DFT results

Compound  Space group  Case  Functional  Remark  Result  expt.
copper (Cu)  Im-3m, #229  -  GFN1-xTB (tight binding)  -  volume 14 Å³/atom  Cu (Fm-3m): volume 11.58 Å³/atom (diffraction)
t-hafnium dioxide  -  at 9 gigapascals  PET-OMat-S+D3(BJ) (machine-learned potential)  without LO-TO splitting  top optical phonon 697 cm-1  HfO2 (P21/c) at ambient pressure: highest zone-centre phonon 773 cm⁻¹ (Raman scattering)
H8 In2 Mg1  P-3m1, #164  -  rev-vdW-DF2  -  energy of formation 0.1 eV/atom  -
Cr1 O6 Te1  Amm2, #38  -  r2SCAN+rVV10  -  density 4.446 g/cm³; mean distance to the nearest neighbour 1.754 Å; lattice constant a 7.097 Å; lattice constant b 5.372 Å; lattice constant c 5.400 Å; mean distance from the Te site to its 6 nearest neighbours 1.896 Å  -
Au5Cl3Br2  Immm  -  DFT (PBEsol)  doubtful  mean distance to the nearest neighbour 2.659 Å; lattice constant a 4.111 Å; lattice constant b 6.032 Å  -
MoSSe  P-6m2  at 2 GPa  B3LYP  -  theoretical band gap 1.5 eV  MoSSe (Janus 1H monolayer, P3m1): optical gap 1.75 eV (monolayer, 77 K, photoluminescence)
In3AlAs4  Pmm2  -  r2SCAN+D3(BJ)  -  theoretical band gap 0.7 eV  -
Mo1 Si2 Ti1  Pmm2, #25  biaxially strained by -0.75% in the (001) plane  optB88-vdW  -  density of states within about 0.2 eV of the Fermi level 0.472 states/eV per atom; mean Fermi velocity 5.040 10⁵ m/s  -
barium ferroniobate (Ba2FeNbO6)  P4/mmm, #123  AFM, alternating (110) planes  DFT (PBE)  -  density of states within about 0.4 eV of the Fermi level 0.108 states/eV per atom; largest spin moment on one atom 3.761 μB; energy relative to the ferromagnetic start -83.28 meV per Fe atom  -
hafnium(IV) sulfide (HfS2)  -  ultrathin sheet  HSE06 hybrid DFT  -  ionization energy 6.9 eV  -
Ni2 Sc2 Sn1 Te1  R3m, #160  at 9 gigapascals  DFT (PBEsol)  -  volume 17 Å³/atom  -
Mg1 O4 Zn3  P3m1, #156  biaxially strained by +3% in the (0001) plane  r2SCAN meta-GGA  -  hole mass (harmonic mean over directions) 0.989 m_e  -
KRbPt2O3  R-3m  -  CHGNet 0.3.0 (machine-learned potential)  without LO-TO splitting  top optical phonon 705 cm-1  -
Al2 Rh1  P4/mmm, #123  [100], [001] shear strain component = +6.75%  DFT (PBE)  -  lowest optical phonon at the zone centre (negative if imaginary) 156.9 cm⁻¹  -
Hf3TiS8  P-4m2  -  MACE-MPA-0+D3(BJ) (machine-learned potential)  -  volume 19 Å³/atom  -
C4 Ge1 Si4 Sn1  Imm2, #44  under biaxial strain of +2% in the (001) plane, other dimensions fixed  DFT-LDA  doubtful  energy relative to the unstrained cell 11.44 meV/atom  -
Fe1 Ni1  Pm-3m, #221  at 7.5 gigapascals  EAM (force field)  without LO-TO splitting  top optical phonon 293 cm-1  -
H4 Mg1 O4 Zn1  C2/m, #12  fixed H4MgCdO4 cell  PBE+D3(BJ)  -  static permittivity 10  -
As2 Co1 Na2 Ni1  P-4m2, #115  biaxially strained by -2.25% in the (110) plane  DFT (PBE)  -  strain normal to the (110) plane 1.405 %  -
strontium magnesium tetrafluoride (SrMgF4)  P4/nmm, #129  -  vdW-DF-cx  -  mean electron mass 0.53 m_e  -
As2 F2 Sb1 V1  P-6m2, #187  biaxially strained by -1.5% in the (0001) plane  PBE+D3(BJ)  -  strain normal to the (0001) plane 0.537 %  -
Re1 S2 Se2 Ti1  -  ultrathin sheet  DFT-LDA  doubtful  work function 5.9 eV  -
Al2 In4 P3 Sb3  Cm, #8  -  SCAN  doubtful: the gap is so narrow that the bands may be crossed or inverted  theoretical smallest direct gap 0.133 eV  -
Sb1 Sc1 Se1 Te2  -  ultrathin sheet  HSEsol  -  theoretical smallest direct gap 1.329 eV  -
Al1 B3 N4  Imm2, #44  at 3 gigapascals  PET-OMAD-S+D3(BJ) (machine-learned potential)  -  volume 9 Å³/atom  -
tungsten(IV) sulfide (WS2)  -  ultrathin sheet  PBE0@PBE  -  electron affinity 3.3 eV  -
Ga2 O5 Si1  Pnma, #62  biaxially strained by -2% in the (010) plane  DFT (PBE)  -  longest distance from Ga to its first shell of neighbours 2.031 Å; strain normal to the (010) plane 1.270 %  -
Co5 Cu3  P-6m2, #187  biaxially strained by -2.4% in the (0001) plane  DFT (PBE)  -  volume 11 Å³/atom  -
HfZrNi2Si4  Pm  -  DFT (PBEsol)  -  volume 14 Å³/atom  -
BiFeO3  R3c  spins ferromagnetic  DFT (PBEsol)  -  volume 12 Å³/atom  BiFeO3 (R3c): volume 12.36 Å³/atom (296 K, diffraction)
Ge3 O8 Ti1  Immm, #71  fixed SiGe3O8 cell  DFT-LDA  -  hole mass (harmonic mean over directions) 1.339 m_e  -
Al1 As1 In1 Sb1  Pm, #6  -  PET-OMAD-S+D3(BJ) (machine-learned potential)  -  volume 28 Å³/atom  -